Simulation summary

Within GGA-PBE, cuprite Cu2O is found to have a theoretical electronic band gap of 0.50 eV. In experiments on it, the band gap is 2.1 eV (298 K). TiNbSi2 [Pmm2] was studied in PET-OMat-S (machine-learned potential), where its incompressibility equals 144 GPa. Within GGA-PBEsol, Zn3NCl3 [Pm-3m] is found to have an average volume per atom of 15.7 Å3/atom. Within GGA-PBEsol, a sheet of HfNbS4 (+2.4% uniaxial strain along a shortest lattice vector, other dimensions held) is found to have a N(E) within ~0.2 eV of E_F of 0.400 states/eV per atom, an E_strain of 5.051 meV atom⁻¹ and an in-plane uniaxial stress (+ tensile, − compressive) of 2.064 N/m. ordered AlP0.25As0.75 [I-42m] was studied in GFN1-xTB (tight binding), where its VRH shear modulus G equals 30.71 GPa, its Young's modulus E in the Hill approximation equals 80.13 GPa, its C11 equals 94.73 GPa, its C12 equals 55.18 GPa, its C13 equals 55.51 GPa and its C33 equals 93.69 GPa. TiSiGe [C2/m] ((001) plane strained biaxially by +1.2%) was studied in GGA-PBEsol, where its first-shell Ti bond distance (max.) equals 2.950 Å and its strain perpendicular to the (001) plane equals -0.669 %. ordered Pb2Hf0.5Zr0.5SnO6 [Amm2] ((100) plane strained biaxially by +0.5%) was studied in GGA-PBEsol, where its theoretical electronic band gap equals 2.29 eV. Within MS2, rock-salt LaSe [Fm-3m] is found to have an average volume per atom of 27.9 Å3/atom. As measured, it has a volume of 27.82 Å³/atom (diffraction).